Simulation summary

Q: What does r2SCAN give for monoclinic IrMgO₆Pb₂ (C2/m, monoclinic)?
A: The formation energy from the elements is -1.44 eV/atom.

Q: What does r2SCAN give for tetragonal GdPt₂ (I4₁/amd, tetragonal)?
A: The formation energy from the elements is -1.00 eV/atom.
When GdPt2 (Fd-3m) is measured, the formation enthalpy is -299.9 kJ/mol (powder, direct synthesis calorimetry).

Q: What does r2SCAN give for tetragonal CrFeNi₂ (P4₂/mmc, tetragonal)?
A: The formation energy from the elements is 0.00 eV/atom.

Q: What does r2SCAN give for tetragonal EuHMnSb (P4/nmm, tetragonal)?
A: The formation energy from the elements is -0.75 eV/atom.

Task: estimate the r2SCAN+rVV10 result for rhombohedral BBiO₃ (R3, rhombohedral).
Answer: formation energy from the elements -1.98 eV/atom

Task: estimate the r2SCAN+rVV10 result for monoclinic Cu₂IO₆ (C2/c, monoclinic).
Answer: formation energy from the elements -0.48 eV/atom

Q: What does r2SCAN give for tetragonal Cu₆S₄Tl (I4/mmm, tetragonal)?
A: The formation energy from the elements is -0.26 eV/atom.

Q: What does r2SCAN+rVV10 give for monoclinic F₃OPa (C2/m, monoclinic)?
A: The formation energy from the elements is -3.95 eV/atom.